Simulation summary

* Ba2ZrSnO6 (barium zirconium tin oxide) (space group #225), Pb substituting for Sn, 1 out of 4: HSE06 theoretical widest gap in the density of states around E_F 4.258 eV, theoretical energy gap between occupied and unoccupied states 4.258 eV; vs experiment: undoped BaZr0.5Sn0.5O3 (alloy, Pm-3m): band gap 4.2 eV (UV-vis diffuse reflectance at room temperature)
* Fe-Co compound Fe2Co (space group #187), (11-20) surface, t_film = 3.6 Å: HSE06 (remark: doubtful: the cells may differ in a second way, such as a distortion that only some of them made, so their differences needn't come from the stated change) electronic DOS in a window of about ±0.2 eV centered on the Fermi energy 0.313 states/eV per atom, spin polarization ratio near the Fermi energy -17.55 %
* Ta2NbSbO10 (space group #8), neutral O-site vacancy (site 5 of 8), 28 atoms per supercell, pure elements as reference: MACE-MPA-0+D3(BJ) (machine-learned potential) formation enthalpy 2.32 eV
* Ga4PAs2Sb (space group #111): DD-r2SCANH theoretical widest gap in the density of states around E_F 0.882 eV, theoretical energy gap between occupied and unoccupied states 0.882 eV
* Cu3AsS4 (space group I-42m), C substituting for S, 1 in 16: r²SCAN unit cell dimension a 5.210 Å, cell parameter along the c axis 10.39 Å, average bond length at the dopant site (4 nearest neighbors) 1.909 Å, change in cell volume per atom -2.693 %
* Sc3VO6 (space group R-3), Zr substituting for Sc, 16.7% Zr: r²SCAN theoretical widest gap in the density of states around E_F 2.771 eV, theoretical energy gap between occupied and unoccupied states 0.000 eV
* Ni, W substitutional, with 3.7% tungsten: PBEsol+DMFT maximum dynamically screened moment of a d shell in the paramagnetic state 0.304 μB, highest instantaneous on-site magnetic moment of the d electrons 1.039 μB
* Hf3Te2 (hafnium telluride) (space group #139), Sc substituting for Hf (10-fold site), 1 out of 15: HSE06+D3(BJ) substitution energy 0.05 eV
* TiNi7 (space group P-6m2), neutral Ni vacancy (site 2 of 3), 24-atom cell, Ni-rich: PBEsol formation enthalpy 1.57 eV
* InNbO4 (space group P2/c), Ge substituting for In, 1 in 4: r²SCAN unit cell dimension a 4.792 Å, cell length b 5.753 Å, cell parameter along the c axis 5.121 Å, average bond length at the dopant site (6 nearest neighbors) 2.025 Å, change in cell volume per atom -2.745 %
* LiSnBr3 (space group P21/m), (010) surface, 4.3 Å film: r²SCAN ionization potential (IP) 6.51 eV
* KNiRhCl6 (space group P312), neutral Rh interstitial, 27-atom cell: r²SCAN (remark: doubtful) cell spin magnetic moment 4.999 μB, highest spin magnetic moment among all atomic sites 1.575 μB
* HfZr2TiN4 (hafnium zirconium titanium nitride) (space group #119), neutral N-site vacancy (next to 1 Hf, 2 Ti and 3 Zr), calculated in a cell of 32 atoms: TM electronic DOS in a window of about ±0.4 eV centered on the Fermi energy 0.396 states/eV per atom
* Ba-Mg-Au compound Ba2MgAu (space group #160), (11-20) surface, t_film = 19.0 Å: PBEsol E_surf 0.49 J m-2
* AuBiAs (gold bismuth arsenide) (space group #198), (001) surface, t_film = 13.1 Å: PET-MAD-S 1.6 (machine-learned potential) E_surf 0.47 J m-2
* MnFe4Co2Ni (space group I4/mmm), neutral Mn vacancy, 32-atom cell, from the pure elements: PET-OMat-S (machine-learned potential) formation enthalpy 1.07 eV
* Ta4V2Si5 (tantalum vanadium silicide) (space group #15): HSE12s electronic DOS in a window of about ±0.4 eV centered on the Fermi energy 0.409 states/eV per atom
* MgZnTe2, (110) film, about 11 Å thick, with Se for the outermost Te: PBEsol theoretical electronic band gap 1.71 eV
* La2Pt4SnSi3 (lanthanum platinum tin silicide) (space group #21), Ga substituting for Si (5-fold site), 1 out of 9: HSE06 substitution energy 0.04 eV
* Rh-Zn-Pd-Bi compound Rh2ZnPdBi8 (space group #139): PET-OMat-S (machine-learned potential) formation enthalpy -0.11 eV atom⁻¹
* TiTaMo2 (space group P4/mmm), Nb substituting for Ta, 1 in 8: PET-OMat-S (machine-learned potential) substitution energy 0.15 eV
* Sc7Ga3N2 (space group Cmmm), neutral Ga interstitial, 24-atom cell: r2SCAN-L electronic DOS in a window of about ±0.4 eV centered on the Fermi energy 0.474 states/eV per atom
* MoSi2-type Ti2Pd, Ga substituting for Pd, 1 out of 9: r²SCAN unit cell dimension a 3.088 Å, cell parameter along the c axis 10.07 Å, average bond length at the dopant site (8 nearest neighbors) 2.748 Å, change in cell volume per atom 0.454 %
* Sc-Co-Zn compound ScCoZn (space group #157), neutral Sc-site vacancy, calculated in a cell of 27 atoms: r²SCAN electronic DOS in a window of about ±0.4 eV centered on the Fermi energy 0.666 states/eV per atom, spin polarization ratio near the Fermi energy -20.14 %, cell spin magnetic moment 7.679 μB, highest spin magnetic moment among all atomic sites 1.772 μB
* Pd-Ni compound PdNi (space group #12), (001) surface, t_film = 4.3 Å: PBEsol E_surf 2.09 J m-2
* AlB2-type HfB2 (10-11) surface, t_film = 6.4 Å: r2SCAN+SOC (remark: doubtful: it includes the strain energy of another functional's geometry) E_surf 3.04 J m-2
* BaSr2AlO4F (space group #140): LDA theoretical widest gap in the density of states around E_F 4.297 eV, theoretical energy gap between occupied and unoccupied states 4.297 eV
* Fe-Co-Ni compound FeCoNi3 (space group #107): HSE06 theoretical electronic band gap 0.00 eV
* KTaN2 (potassium tantalum nitride) (space group #122), C substituting for N, 1 out of 16: HSE06 (remark: doubtful: it includes the strain energy of another functional's geometry) substitution energy 4.02 eV
* Cs2H4AsPO8 (space group C2): SevenNet-l3i5 (machine-learned potential) bulk modulus B 21 GPa
* Hf2NbS3Te3 (space group #156), Bi substituting for Nb, 1 out of 4: rVV10 electronic DOS in a window of about ±0.4 eV centered on the Fermi energy 0.382 states/eV per atom
* Y2ZrRh3 (space group P-3m1): PBEsol cell volume per atom 18.7 A^3/atom